DFT results

Calculations on SrCuGe in P-6m2 with r2SCAN (remark: doubtful: two programs disagree under PBEsol) yield a c-axis resistivity scaling figure of merit (ρ0λ) of 43.14 10⁻¹⁶ Ω m².
With PET-MAD-S 1.6 (machine-learned potential), we obtain for In2AlGaSe4 in C2 a heat of formation of -0.66 eV per atom.
With PBEsol, we obtain for Sr₂P₂O₇ in C2/m a theoretical lowest direct bandgap of 5.172 eV.
With r2SCAN, we obtain for Sr₂CdO₂ClBr in I4mm (constrained to the Sr₂ZnO₂ClBr lattice) (remark: without LO-TO splitting) a highest-frequency Γ mode without LO–TO splitting of 772 cm^-1.
Calculations on InAl₃As₂Sb₂ in R3m (1.5 GPa) with DD-PBE0 yield a theoretical energy gap of 1.02 eV.
With LDA, we obtain for MoRhNi in P6₃/mmc (constrained to the TaRhNi lattice) an electronic density of states near the Fermi level (within about 0.2 eV) of 1.827 states/eV per atom and a largest atomic spin magnetic moment of 0.000 μ_B.
Calculations on Ba₂La₂TeS₃ in Cm with PET-OMAD-S (machine-learned potential) yield a transverse wave speed cT in a polycrystalline solid of 2.143 km s⁻¹ and a Debye temperature ΘD from the average sound velocity of 230.7 K.
With PET-OMat-S (machine-learned potential), we obtain for Hg₃HfTi₂N₆ in C2/m a lowest zone-centre optic mode frequency (negative when imaginary) of 10.88 cm^-1.
Calculations on V2MoRu in P4/mmm with HSE06 yield a lowest zone-centre optic mode frequency (negative when imaginary) of 149.8 cm^-1.
Calculations on Fr₂K₂OCl₂ in I4/mmm with PBEsol yield a lowest zone-centre optic mode frequency (negative when imaginary) of 27.51 cm^-1.
With SCAN, we obtain for SrCaHgGe in I-4m2 an E_mix (ref. Sr₂HgGe and Ca₂HgGe, both Fm-3m) of 12.81 meV per atom.
With PBEsol, we obtain for IrPtCu₂ in P4mm a volume of 13.0 Å³/atom.
Calculations on AuGaSe₂ in P4₂/m with mTASK yield a me* of 0.89 m_e.
With r2SCAN, we obtain for BaSrI2Br2 in Pmn21 a theoretical energy gap of 4.03 eV.
With HISS, we obtain for Pb2CrSbO6 in C2/m a largest atomic spin magnetic moment of 2.616 μ_B.
Calculations on Pb₂AlNbO₆ in Fm-3m with PBEsol (remark: without LO-TO splitting) yield a highest-frequency Γ mode without LO–TO splitting of 805 cm^-1.
Calculations on Ag₂HgGeTe₃S in Cm with HSE06 yield a hole effective mass mh* harmonically averaged over directions of 0.206 m_e and an E_mix (ref. Ag₂HgGeS₄ and Ag₂HgGeTe₄, both I-42m) of 12.33 meV per atom.
With AM05, we obtain for α-Li₂O (+2.4% biaxial (110) strain at constant perpendicular cell length) a theoretical energy gap of 4.79 eV. As measured, unstrained Li2O (Fm-3m) has an optical gap of 6.6 eV (optical absorption).
Calculations on HfCr₅Ga₂ in P-4m2 with r2SCAN yield a theoretical density of 9.114 g cm⁻³, a mean nearest-neighbor separation of 2.323 angstrom, a cell parameter a of 4.735 angstrom, a lattice parameter c of 4.697 angstrom and an average nearest-neighbor distance at the 2-coordinate Hf site of 2.349 angstrom.
With mBEEF, we obtain for Ti₃Ir₂In₃ in P-62m an electronic density of states near the Fermi level (within about 0.2 eV) of 0.343 states/eV per atom.
With HSE06, we obtain for ScY₂AlN₄ in P2/m (remark: doubtful: it includes the strain energy of another functional's geometry) a heat of formation of -1.62 eV per atom.
Calculations on NiSnSb in R-3m with r2SCAN yield a heat of formation of -0.05 eV per atom.
With HSE06, we obtain for SrMgInZn in R3m a lowest zone-centre optic mode frequency (negative when imaginary) of 78.02 cm^-1.
Calculations on Sc2YGaN4 in R3m with r2SCAN+D3(BJ) yield a theoretical energy gap of 0.88 eV.
With PBEsol, we obtain for Ta₃OsRu₂Fe₃Zn₃ in Imm2 an electronic density of states near the Fermi level (within about 0.4 eV) of 0.881 states/eV per atom, an electron spin polarization in an energy window around EF of -42.90 %, a frequency of the highest optical mode at Γ in the computed cell of 250.8 cm^-1, a largest atomic spin magnetic moment of 0.792 μ_B and an E_mix (ref. TaRuFeZn and TaOsFeZn, both F-43m) of -0.832 meV per atom.
Calculations on InGa₂ in R-3m with r2SCAN yield a heat of formation of 0.09 eV per atom.
With optB88-vdW, we obtain for PdAuNiSn₂ in P3m1 (-0.5% isotropic strain within the (10-10) plane) an electronic density of states near the Fermi level (within about 0.2 eV) of 0.428 states/eV per atom, a total energy per atom referenced to zero strain of 0.286 meV per atom and a half-trace of the in-plane stress tensor (compression negative) of -0.307 GPa.
Calculations on SnPbGe₂ in Pmc2₁ (+1.6% isotropic strain within the (001) plane) with r2SCAN yield a lowest zone-centre optic mode frequency (negative when imaginary) of 29.52 cm^-1.
Calculations on Li₂TlAsBr₆ in R-3 with LDA yield a theoretical energy gap of 2.05 eV.
Calculations on Mg₂CoZn₂Cd in C2/m with HSE06 yield a theoretical energy gap of 0.00 eV.
Calculations on MgHg3S2Te2 in R3m with PET-MAD-S 1.6 (machine-learned potential) yield a compression modulus of 43 GPa.
Calculations on MgCdSeTe in R3m with PET-OMAD-S (machine-learned potential) yield a volume of 30.3 Å³/atom.